DFT results

Crystal & Space group & Theory & Remark & Computed band gap [eV] & measured \\
\hline
BeCaCl₅K & C2/c, #15 & HSE & - & 7.10 & - \\
CaIrF6 & C2/m & HSE & - & 2.19 & - \\
Li2CaZnF6 & R3 & HSE & - & 8.19 & - \\
BaDyNbO₆Sr & P-1, #2 & HSE & 4f levels left out & 4.72 & - \\
BaGe₇Lu₆O₂₄ & P2₁/m, #11 & HSE & - & 5.54 & - \\
Hf5MoN6 & C2/m & HSE & - & 0.00 & - \\
C₁₁H₁₇N₅O & P-1, #2 & HSE & - & 6.25 & - \\
TiGeO3 & I4/m & GW (G0W0@r²SCAN) & - & 3.39 & - \\
Cl₉K₃Mn₂Tl & P-3m1, #164 & r²SCAN+U+rVV10 & - & 0.00 & - \\
Ga₂S₃ & Cmc2₁, #36 & HSE & - & 2.66 & Ga2S3 (monoclinic, Cc): band gap = 3.05 eV (single crystal, 300 K, thermoreflectance) \\
N₄NdPm₂Pr & P2/m, #10 & HSE & 4f levels left out & 0.58 & - \\
Ca3Mn2Ge3O12 & I41/a & HSE & - & 2.87 & - \\
AlF₆NaRb & P312, #149 & r²SCAN & - & 0.00 & - \\
CuO₈S₂Sn & P-1, #2 & r²SCAN & - & 1.29 & - \\
CuO₆TeZn₂ & P2₁/c, #14 & HSE & - & 3.34 & - \\
C₅H₉CuNO₅ & P-1, #2 & HSE & - & 3.65 & - \\
Bi₂CaO₄ & Cm, #8 & r²SCAN & - & 2.22 & - \\
C₁₀H₆CdN₁₀O₆ & C2/c, #15 & HSE & - & 2.91 & - \\
OsC₆N₄H₈Cl₄ & P-1, #2 & HSE & - & 1.77 & - \\
AuBaSb & P-6m2, #187 & HSE & - & 0.00 & - \\
Ni₃PdSe₆ & R3, #146 & HSE & - & 0.00 & - \\
Rb2TlPuO6 & I4/mmm & HSE & - & 2.86 & - \\
CH₄N₄O₂ & Fdd2, #43 & HSE & - & 4.44 & - \\
K2Pu2Br7 & Cmmm & HSE & - & 0.00 & - \\